Task: estimate the PBEsol result for B2 AlRu in #221 (-1.5% isotropic strain within the (001) plane) (remark: without LO-TO splitting).
Answer: highest zone-center phonon frequency 337 cm⁻¹

Q: What does PBEsol give for orthorhombic AlGa₂N₃ in #44 (remark: without LO-TO splitting)?
A: The highest zone-center phonon frequency is 698 cm⁻¹.

Q: What does PBE give for HfTiN2 in P4/mmm (on the lattice of HfZrN2) (remark: without LO-TO splitting)?
A: The highest zone-center phonon frequency is 438 cm⁻¹.

Task: estimate the SevenNet-0+D3(BJ) (machine-learned potential) result for monoclinic GaLu₄NbO₁₀ in #9 (remark: without LO-TO splitting).
Answer: highest zone-center phonon frequency 847 cm⁻¹

When GaSb (F-43m) is measured, the highest zone-centre phonon is 225.6 cm⁻¹ (zinc blende, Raman scattering).
Q: What does PBE give for cubic GaSb (remark: without LO-TO splitting)?
A: The highest zone-center phonon frequency is 209 cm⁻¹.

Q: What does PBE+D3(BJ) give for hexagonal MoS₄Sn in #187 (remark: without LO-TO splitting)?
A: The highest zone-center phonon frequency is 426 cm⁻¹.

In the lab, AlN (F-43m) shows a highest zone-centre phonon of 646 cm⁻¹ (film, infrared spectroscopic ellipsometry).
Q: What does PBEsol give for 2H-AlN (-1.6% axial strain in the [11-20] direction) (remark: without LO-TO splitting)?
A: The highest zone-center phonon frequency is 720 cm⁻¹.

Q: What does SevenNet-l3i5 (machine-learned potential) give for orthorhombic Cu₂O₅Zn₃ in #44 (remark: without LO-TO splitting)?
A: The highest zone-center phonon frequency is 477 cm⁻¹.

Task: estimate the r²SCAN result for trigonal Ge₂Si₃Sn in #156 (+1% equibiaxial strain in (0001), other strain components zero) (remark: without LO-TO splitting).
Answer: highest zone-center phonon frequency 464 cm⁻¹

Experimentally, NiSi (Pnma) has a highest zone-centre phonon of 398 cm⁻¹ (film, Raman scattering at room temperature).
Task: estimate the PET-OMat-S (machine-learned potential) result for orthorhombic NiSi in #59 (remark: without LO-TO splitting).
Answer: highest zone-center phonon frequency 413 cm⁻¹

Task: estimate the PET-MAD-S 1.6 (machine-learned potential) result for hexagonal BrNNa₂ in #187 (remark: without LO-TO splitting).
Answer: highest zone-center phonon frequency 1455 cm⁻¹

Task: estimate the MEAM (force field) result for hcp Li in P63/mmc (-2% uniaxial strain along [11-20]) (remark: without LO-TO splitting).
Answer: highest zone-center phonon frequency 254 cm⁻¹

Task: estimate the PET-OMat-S (machine-learned potential) result for Ni4PtGe3 in Pm (remark: without LO-TO splitting).
Answer: highest zone-center phonon frequency 295 cm⁻¹

Q: What does PBE give for rhombohedral As₂Bi₂GaIn₃ in #160 (remark: without LO-TO splitting)?
A: The highest zone-center phonon frequency is 193 cm⁻¹.

Task: estimate the PBEsol result for RuSi in P213 (on the lattice of CoSi) (remark: without LO-TO splitting).
Answer: highest zone-center phonon frequency 579 cm⁻¹

Q: What does PBEsol+D3 give for trigonal Al₂PSb in #156 (remark: without LO-TO splitting)?
A: The highest zone-center phonon frequency is 423 cm⁻¹.